Calculated properties

Within DFT-r2SCAN, hexagonal YPdAl is found to have a density of states within about 0.2 eV of the Fermi level of 0.691 states/eV per atom. LiIrF₆ (lithium iridium fluoride) (R3̄, #148) was studied in rSCAN, where its density of states within about 0.2 eV of the Fermi level equals 0.657 states/eV per atom, its spin polarisation near the Fermi level equals -100 % and its largest spin moment on one atom equals 1.306 μB. Ba₂BiNbO₆ (barium bismuth niobium oxide) (P4/mmm, #123) (P = 10 GPa) was studied in DFT (LDA), where its density of states within about 0.2 eV of the Fermi level equals 0.141 states/eV per atom. Within DFT-PBE, the Ti-Pt compound Ti₃Pt (Pm3̄n, #223) (+3% strain along the [111] axis, no transverse cell relaxation) is found to have a density of states within about 0.2 eV of the Fermi level of 1.278 states/eV per atom, an energy relative to the unstrained cell of 8.810 meV/atom and a uniaxial stress, positive in tension of 6.249 GPa. Within revTPSS, Fe₃NiP₄ (iron nickel phosphide) (Pm, #6) (+3% strain along the [100] axis, no transverse cell relaxation) is found to have a density of states within about 0.2 eV of the Fermi level of 0.401 states/eV per atom, an energy relative to the unstrained cell of 13.03 meV/atom and a uniaxial stress, positive in tension of 12.09 GPa. Within LAK, Hf₂Zr₂C₃N (R3̄m, #166) (ε_biax = -3.6% in the (0001) plane, all other strains zero) is found to have a density of states within about 0.2 eV of the Fermi level of 0.144 states/eV per atom. Within DFT-PBE, the Ti-W-Al compound Ti₂WAl₅ (Pmm2, #25) is found to have a density of states within about 0.2 eV of the Fermi level of 0.574 states/eV per atom. Within RPBE, ZrTiNbN3 (Imm2) is found to have a density of states within about 0.2 eV of the Fermi level of 0.412 states/eV per atom. NbWS4 (P-6m2) (+3% biaxial strain in the (0001) plane) was studied in GFN1-xTB (tight binding), where its density of states within about 0.2 eV of the Fermi level equals 0.797 states/eV per atom, its energy relative to the unstrained cell equals 17.46 meV/atom and its mean in-plane stress, positive in tension equals 5.130 GPa. hexagonal HfB₂ (under biaxial strain of +1.6% in the (0001) plane) was studied in LDA (VWN)+SOC, where its density of states within about 0.2 eV of the Fermi level equals 0.106 states/eV per atom. GaBi (P4/mmm) was studied in DFT-PBEsol, where its density of states within about 0.2 eV of the Fermi level equals 0.473 states/eV per atom and its mean Fermi velocity equals 11.61 10⁵ m/s. A sheet of NbSSe (+1.5% biaxial strain in its plane) was studied in DFT-r2SCAN, where its density of states within about 0.2 eV of the Fermi level equals 0.974 states/eV per atom, its energy relative to the unstrained cell equals 6.701 meV/atom and its mean in-plane stress, positive in tension equals 1.976 N/m. Measurements on Co (cubic close-packed (fcc), nanocrystalline, Fm-3m) find an ordered moment of 1.8 μB (film, 21.6 nm, for Co, 300 K, SQUID magnetometry). Within AM05, fcc Co is found to have a density of states within about 0.2 eV of the Fermi level of 1.146 states/eV per atom, a mean Fermi velocity of 3.731 10⁵ m/s, a spin polarisation near the Fermi level of -73.49 % and a largest spin moment on one atom of 1.578 μB. Within DFT-PBE, SrHfNi₂Sb₂ (strontium hafnium nickel antimonide) (R3m, #160) is found to have a density of states within about 0.2 eV of the Fermi level of 0.255 states/eV per atom. Within DFT-PBE, β-WB (Cmcm) (+1.5% uniaxial strain along [001]) is found to have a density of states within about 0.2 eV of the Fermi level of 0.401 states/eV per atom, a mean Fermi velocity of 6.585 10⁵ m/s, an energy relative to the unstrained cell of 2.747 meV/atom and a uniaxial stress, positive in tension of 5.833 GPa. Bi₄P₃Cl₃ (C2/m, #12) (under biaxial strain of -1.5% in the (001) plane) was studied in DFT (LDA), where its density of states within about 0.2 eV of the Fermi level equals 0.321 states/eV per atom. Within revTPSS, Ba₂TiRuO₆ (barium titanium ruthenium oxide) (C2/m, #12) is found to have a density of states within about 0.2 eV of the Fermi level of 0.207 states/eV per atom, a spin polarisation near the Fermi level of -62.93 % and a largest spin moment on one atom of 1.405 μB. CoSe (P63/mmc) (at 2 GPa) was studied in DFT-r2SCAN, where its density of states within about 0.2 eV of the Fermi level equals 0.759 states/eV per atom and its mean Fermi velocity equals 2.960 10⁵ m/s. Within DFT-PBEsol, 1T-PdTe₂ (under biaxial strain of +1.6% in the (0001) plane) is found to have a density of states within about 0.2 eV of the Fermi level of 0.473 states/eV per atom, a mean Fermi velocity of 6.868 10⁵ m/s, an energy relative to the unstrained cell of 4.746 meV/atom and a mean in-plane stress, positive in tension of 1.970 GPa. Li₂CuInAs₂ (lithium copper indium arsenide) (R3m, #160) (P = 10 GPa) was studied in DFT-PBEsol, where its density of states within about 0.2 eV of the Fermi level equals 0.042 states/eV per atom. Within DFT-PBE, SnCSi6 (R3m) (+1.5% biaxial strain in the (0001) plane, other dimensions held) (remark: doubtful) is found to have a density of states within about 0.2 eV of the Fermi level of 0.085 states/eV per atom. the Mo-Nb-Ru compound MoNbRu₂ (I4/mmm, #139) (shear strain of +5.4% between the [001] and [110] directions) was studied in DFT-PBE, where its density of states within about 0.2 eV of the Fermi level equals 1.246 states/eV per atom, its mean Fermi velocity equals 4.294 10⁵ m/s, its energy relative to the unstrained cell equals 14.97 meV/atom and its shear stress equals 5.512 GPa. Within DFT-PBEsol, Li₂NbOsO₆ (lithium niobium osmium oxide) (R3, #146) (ε_biax = +2.4% in the (0001) plane, all other strains zero) is found to have a density of states within about 0.2 eV of the Fermi level of 0.540 states/eV per atom. GeSi₄C₄Sn (P3m1, #156) (ε_biax = +1.5% in the (0001) plane, all other strains zero) was studied in rev-vdW-DF2 (remark: doubtful), where its density of states within about 0.2 eV of the Fermi level equals 0.199 states/eV per atom. Within DFT-PBE, hcp Ir (P6₃/mmc, #194) is found to have a density of states within about 0.2 eV of the Fermi level of 1.237 states/eV per atom and a mean Fermi velocity of 5.226 10⁵ m/s. Within DFT-PBE, the Fe-Co-Pd-Ni compound Fe₃CoPdNi (Amm2, #38) is found to have a density of states within about 0.2 eV of the Fermi level of 0.817 states/eV per atom, a spin polarisation near the Fermi level of -65.04 % and a largest spin moment on one atom of 2.767 μB. TiNbO₄ (titanium niobium oxide) (I4̄m2, #119) was studied in DFT (LDA), where its density of states within about 0.2 eV of the Fermi level equals 0.743 states/eV per atom, its spin polarisation near the Fermi level equals 48.16 % and its largest spin moment on one atom equals 0.340 μB. Within DFT-PBE, SrFeNO₂ (P4/mmm, #123) is found to have a density of states within about 0.2 eV of the Fermi level of 0.450 states/eV per atom, a spin polarisation near the Fermi level of -8.16 % and a largest spin moment on one atom of 2.069 μB. HfMo₂N₃ (hafnium molybdenum nitride) (P3̄m1, #164) was studied in TPSS, where its density of states within about 0.2 eV of the Fermi level equals 0.500 states/eV per atom. hexagonal InFeO₃ was studied in PW91, where its density of states within about 0.2 eV of the Fermi level equals 0.385 states/eV per atom, its spin polarisation near the Fermi level equals 35.14 % and its largest spin moment on one atom equals 3.890 μB. LaYFe₂O₆ (lanthanum yttrium iron oxide) (P4/mmm, #123) was studied in TPSS, where its density of states within about 0.2 eV of the Fermi level equals 0.497 states/eV per atom, its spin polarisation near the Fermi level equals -64.23 % and its largest spin moment on one atom equals 2.593 μB. Within DFT-PBE, Ru2PtNi (P3m1) is found to have a density of states within about 0.2 eV of the Fermi level of 1.338 states/eV per atom, a Drude plasma energy (mean over directions) of 6.111 eV, a Drude plasma energy (in the basal plane) of 6.460 eV, a Drude plasma energy (along c) of 5.344 eV, a resistivity times mean free path, ρλ (mean over directions) of 5.968 10⁻¹⁶ Ω m² and a resistivity times mean free path, ρλ (in the basal plane) of 5.479 10⁻¹⁶ Ω m².